According to TASK, Ga2SSe2 in I41md has a conduction-band effective mass of 0.57 mₑ.
At the r2SCAN meta-GGA level, HfYP2 in R-3m shows a resistivity ρ at 300 K of 18.7 μΩ-cm.
At the MACE-MPA-0 (machine-learned potential) level, Nb2KCsO6 in R3m (remark: without LO-TO splitting) shows a highest phonon wavenumber at q = 0 (without LO–TO splitting) of 823 cm-1.
According to MS1, BiCu2LiS4 in I-42m ((001)-plane biaxial strain: +1.5%) has a N(E) within ~0.2 eV of E_F of 0.375 states/eV per atom.
At the HSE03 level, fluorite-type CoSi2 in Fm-3m (+2.25% shear strain between [110] and [001]) (remark: without LO-TO splitting) shows a highest phonon wavenumber at q = 0 (without LO–TO splitting) of 354 cm-1.
According to r2SCAN+rVV10, Pd3Hf in Pm-3m has a volume of 15.6 Å³/atom. Experiment gives Pd3Hf (P63/mmc) a volume of 15.57 Å³/atom (diffraction).
According to DFT-LDA, InCuAgSc in F-43m (remark: doubtful: it includes the strain energy of another functional's geometry) has a heat of formation of -0.34 eV atom⁻¹.
According to MACE-MPA-0 (machine-learned potential), AlZn6Ta in P4/mmm (remark: without LO-TO splitting) has a highest phonon wavenumber at q = 0 (without LO–TO splitting) of 240 cm-1.